1. YAlO3 (space group Imma), Hf substituting for Y, 1 in 8: DFT-PBE a-axis lattice constant 5.269 Å, lattice parameter b 7.441 Å, cell length c 5.274 Å, average bond length at the dopant site (5 nearest neighbors) 2.183 Å, atomic volume change ΔΩ/Ω0 -0.480 %
2. ZrCo2 (space group Fd-3m): DFT (LDA) a-axis lattice constant 6.740 Å; vs measured: a = 6.94 Å (MgCu2 type)
3. BeSiCO (space group No. 25), P_C defect, 1 in 8: DFT-PBEsol a-axis lattice constant 3.041 Å, lattice parameter b 3.063 Å, cell length c 4.000 Å, average bond length at the dopant site (4 nearest neighbors) 2.076 Å, atomic volume change ΔΩ/Ω0 4.545 %
4. NiPtCo (space group No. 107): DFT-PBEsol a-axis lattice constant 2.623 Å, cell length c 10.57 Å
5. wurtzite AlP (space group P63mc): DFT-PBE a-axis lattice constant 3.890 Å, cell length c 6.386 Å, calculated density 2.300 g/cm3, average distance from each atom to its closest neighbor 2.384 Å, mean P–neighbor distance (4 nearest neighbors) 2.386 Å; vs measured: AlP (cubic, F-43m): density = 2.4 g/cm³ (300 K)
6. Li₄GeS₃O (space group No. 36): DFT-PBE a-axis lattice constant 9.502 Å, lattice parameter b 8.784 Å, cell length c 7.120 Å
7. molybdenum(IV) sulfide, two-dimensional (2D) nanosheet: DFT (r2SCAN) a-axis lattice constant 3.183 Å, thickness d from the bottommost to the topmost atom 3.105 Å
8. Bi₃Pd₂Pt (space group No. 167): DFT-PBEsol a-axis lattice constant 7.447 Å, cell length c 16.70 Å, calculated density 12.86 g/cm3, average distance from each atom to its closest neighbor 2.810 Å, mean Pt–neighbor distance (8 nearest neighbors) 2.833 Å
9. Na8Li4Mn2BrCl15 (space group P-4m2): DFT-PBE a-axis lattice constant 7.882 Å, cell length c 11.08 Å
10. zinc-blende indium monophosphide (space group No. 216), As_P defect, 1 in 16: DFT-PBE a-axis lattice constant 5.972 Å, average bond length at the dopant site (4 nearest neighbors) 2.651 Å, atomic volume change ΔΩ/Ω0 0.696 %
11. ordered Ge₀.₄Si₀.₆ (space group No. 12), In_Ge defect (next to 3 Ge and 1 Si), 1 in 12: DFT-PBE a-axis lattice constant 6.847 Å, lattice parameter b 3.953 Å, cell length c 16.47 Å, average bond length at the dopant site (4 nearest neighbors) 2.574 Å, atomic volume change ΔΩ/Ω0 1.426 %
12. Al₂NP (space group No. 160), Si_P defect, 1 in 7: PBE+D3(BJ) a-axis lattice constant 3.434 Å, cell length c 17.74 Å, average bond length at the dopant site (4 nearest neighbors) 2.384 Å, atomic volume change ΔΩ/Ω0 -2.292 %
13. WNbSe₄, two-dimensional (2D) nanosheet: DFT (r2SCAN) a-axis lattice constant 3.406 Å, lattice parameter b 5.894 Å, average distance from each atom to its closest neighbor 2.549 Å, thickness d from the bottommost to the topmost atom 3.383 Å, mean W–neighbor distance (6 nearest neighbors) 2.551 Å
14. C15 V₂Hf: DFT (r2SCAN) a-axis lattice constant 7.291 Å; vs measured: a = 7.4 Å (C15 Laves, 298 K)
15. TaAsCl (space group No. 187), S_Cl defect, 1 in 8: PBE+D3(BJ) a-axis lattice constant 3.105 Å, cell length c 13.84 Å, average bond length at the dopant site (3 nearest neighbors) 2.436 Å, atomic volume change ΔΩ/Ω0 -0.426 %
16. silver indium ditelluride (space group No. 166): DFT-PBEsol a-axis lattice constant 4.196 Å, cell length c 20.37 Å, calculated density 7.666 g/cm3, average distance from each atom to its closest neighbor 2.933 Å, minimum atomic pair distance r_min 2.908 Å; vs measured: AgInTe2 (chalcopyrite, I-42d): density = 6.05 g/cm³ (298 K)
17. TiNbGe4 (space group F222): DFT (r2SCAN) a-axis lattice constant 5.015 Å, lattice parameter b 8.675 Å, cell length c 8.820 Å, calculated density 7.465 g/cm3, average distance from each atom to its closest neighbor 2.627 Å, minimum atomic pair distance r_min 2.616 Å
18. cobalt disilicide (space group No. 139), Ni_Si defect, under -0.8% of biaxial strain in the (001) plane, 1 in 16: DFT-PBEsol a-axis lattice constant 3.727 Å, cell length c 5.359 Å, average bond length at the dopant site (4 nearest neighbors) 2.302 Å, atomic volume change ΔΩ/Ω0 -0.141 %
19. alpha-Pd₃Nb: DFT-PBEsol a-axis lattice constant 3.876 Å, cell length c 7.959 Å, calculated density 11.45 g/cm3, average distance from each atom to its closest neighbor 2.741 Å, minimum atomic pair distance r_min 2.741 Å; vs measured: a = 3.895, c = 7.913 Å (diffraction)
20. Ta2VO6 (space group P42/mnm), Fe substituting for V, 1 in 4: DFT-PBEsol (remark: not the ground state) a-axis lattice constant 4.770 Å, cell length c 8.982 Å, average bond length at the dopant site (6 nearest neighbors) 2.100 Å, atomic volume change ΔΩ/Ω0 0.161 %
21. CdLiPO₄ (space group No. 5), Ag_Cd defect, under +1.6% of biaxial strain in the (110) plane, 1 in 5: DFT-PBE a-axis lattice constant 6.990 Å, lattice parameter b 7.728 Å, cell length c 5.057 Å, average bond length at the dopant site (4 nearest neighbors) 2.262 Å, atomic volume change ΔΩ/Ω0 -0.176 %
22. Ge5Si3 (space group P3m1), Al substituting for Ge (site 5 of 5), 1 in 20: DFT-PBE a-axis lattice constant 3.983 Å, cell length c 13.13 Å, average bond length at the dopant site (4 nearest neighbors) 2.457 Å, atomic volume change ΔΩ/Ω0 0.249 %
23. Pt₃SSe₅ (space group No. 156): PBE+D3(BJ) a-axis lattice constant 3.740 Å, cell length c 14.36 Å
24. CuAgBr2 (space group P-4m2), Te substituting for Br, 1 in 16: DFT-PBEsol a-axis lattice constant 4.057 Å, cell length c 6.136 Å, atomic volume change ΔΩ/Ω0 0.854 %
25. 1T-tantalum disulphide, Bi_Ta defect, 25% Bi: r2SCAN+D3(BJ) a-axis lattice constant 3.581 Å, cell length c 5.792 Å, average bond length at the dopant site (6 nearest neighbors) 2.683 Å, atomic volume change ΔΩ/Ω0 10.82 %
26. CsCl-type CoBe, Al_Be defect, 1 in 16: DFT (r2SCAN) a-axis lattice constant 2.599 Å, average bond length at the dopant site (8 nearest neighbors) 2.330 Å, atomic volume change ΔΩ/Ω0 2.973 %
27. ZnMg₂O₃ (space group No. 12), under -1% of biaxial strain in the (11-20) plane ({110} on the underlying cubic axes): DFT-PBEsol a-axis lattice constant 5.138 Å, lattice parameter b 3.015 Å, cell length c 7.235 Å
28. AuAg (space group No. 166), In_Ag defect, 1 in 16: DFT-PBEsol a-axis lattice constant 2.885 Å, cell length c 14.09 Å, average bond length at the dopant site (12 nearest neighbors) 2.903 Å, atomic volume change ΔΩ/Ω0 0.682 %
29. β-zirconium(II) iodide: r2SCAN+rVV10 a-axis lattice constant 3.753 Å, lattice parameter b 6.872 Å, cell length c 15.04 Å, calculated density 5.909 g/cm3, average distance from each atom to its closest neighbor 2.936 Å, mean interlayer distance 7.519 Å; vs measured: a = 3.744, b = 6.831, c = 14.886 Å (diffraction, on the paper's own axes)
30. Ga₇AsSb₆ (space group No. 160): DFT (r2SCAN) a-axis lattice constant 4.294 Å, cell length c 73.56 Å
31. Ga₄NPAs₂ (space group No. 82), C_N defect, 1 in 4: DFT-PBEsol a-axis lattice constant 5.315 Å, cell length c 10.57 Å, average bond length at the dopant site (4 nearest neighbors) 1.986 Å, atomic volume change ΔΩ/Ω0 0.350 %
32. ScLi₆Na (space group No. 166): DFT-PBEsol a-axis lattice constant 4.991 Å, cell length c 24.66 Å, calculated density 1.026 g/cm3, average distance from each atom to its closest neighbor 2.985 Å, minimum atomic pair distance r_min 2.919 Å